| Crystal | Symmetry | System | Functional | Remark | Result | measured |
|---|---|---|---|---|---|---|
| ZnTa2O6 | P42/mnm | +3% uniaxial strain along [001] | DFT-PBEsol | - | V/N 11.5 Å3/atom | unstrained ZnTa2O6 (Pbcn): volume = 11.32 Å³/atom (diffraction) |
| In3AlAs2Sb2 | Pmm2 | uniaxial strain ε = +3% along [010] | DFT-r2SCAN | - | total energy per atom referenced to zero strain 6.041 meV atom⁻¹; applied uniaxial stress (σ > 0 for tension) 2.111 GPa | - |
| V5Pt | Cmmm | - | DFT-r2SCAN | - | formation enthalpy -0.32 eV/atom | - |
| ZnV2O6 | Amm2 | +1% biaxial strain in the (001) plane | DFT-r2SCAN | - | lowest zone-center optical phonon frequency (negative if imaginary) 46.90 cm-1; average high-frequency dielectric constant 3.784; polarization-averaged long-wavelength refractive index 1.945 | - |
| LaSb2O4Br | P4/mmm | - | DFT-PBEsol | - | static dielectric constant ε0 89.6 | - |
| IrSn2 | Fm-3m | - | rSCAN | - | density of states within about 0.2 eV of the Fermi energy 0.403 states/eV per atom; average Fermi velocity 8.116 10⁵ m/s | - |
| WRuSi2 | P-6m2 | - | DFT-PBEsol | - | resistivity ρ at 300 K 25.6 micro-ohm cm | - |
| 3R-MoSSe | R3m | +1.5% biaxial strain in the (0001) plane, other dimensions held | GFN1-xTB (tight binding) | doubtful: it relaxed to a cell whose proportions differ from the given one's by over 8% | total energy per atom referenced to zero strain 4.519 meV atom⁻¹; average in-plane normal stress (+ tensile, − compressive) 2.479 GPa | - |
| PbSi7 | R3 | - | DFT-PBEsol | - | V/N 19.7 Å3/atom | - |
| IrB | P63/mmc | - | DFT-PBEsol | - | density of states within about 0.2 eV of the Fermi energy 0.146 states/eV per atom; Voigt–Reuss–Hill shear modulus 143.6 GPa; Young's modulus E in the Hill approximation 378.1 GPa; elastic constant C11 574.5 GPa; elastic constant C12 250.8 GPa; elastic constant C13 282.1 GPa | - |
| TaRhNi4 | F-43m | (001) in-plane biaxial strain of +1.5% | DFT-PBEsol | - | V/N 12.0 Å3/atom | - |
| LiNbO3-type MgTiO3 | R3c | +2% biaxial strain in the (10-10) plane | DFT-PBEsol | - | V/N 10.4 Å3/atom | unstrained MgTiO3 (R-3): volume = 10.25 Å³/atom (diffraction) |